Simulation summary

Calculations on SnInAg₁₀ (C2/m, #12) (+3% biaxial strain parallel to (001)) with PET-OMat-S (machine-learned potential) yield an atomic volume of 18.9 Å3/atom.
With GGA-PBEsol, we obtain for RuP₄ (C222₁, #20) an atomic volume of 15.2 Å3/atom. When RuP4 (P-1) is measured, the volume is 15.44 Å³/atom (diffraction).
Calculations on GeSb₂S₂Te₂ (R3m, #160) with HSE yield a calculated Eg^dir of 0.151 eV.
Calculations on Sn₂TlMn₃Ti₆ (Cmmm, #65) with HSE yield a calculated bandgap of 0.00 eV.
Calculations on SnScSbTe₄ (R3m, #160) (under uniaxial strain of -2% in the [0001] direction) with rVV10 (remark: without LO-TO splitting) yield a maximum zone-center phonon frequency (no LO-TO splitting) of 209 cm⁻¹.
Calculations on Cu₂Ba₂STeSe (Cm, #8) ((001) biaxial strain, ε∥ = +2%, ε⊥ = 0) with PET-MAD-S 1.6 (machine-learned potential) yield a lowest zone-center optical phonon frequency (negative if imaginary) of 42.96 cm⁻¹.
Calculations on MgY2Cu (Cmmm) with GGA-PBEsol yield a DOS within ~0.4 eV of EF of 0.950 states/eV per atom.
With PET-OMat-S (machine-learned potential), we obtain for NiBaO₃ (P6₃mc, #186) (+1% biaxial strain parallel to (0001)) a strain-induced change in total energy of 1.703 meV atom⁻¹ and an average in-plane stress (σxx + σyy)/2 (tensile > 0) of 1.930 GPa.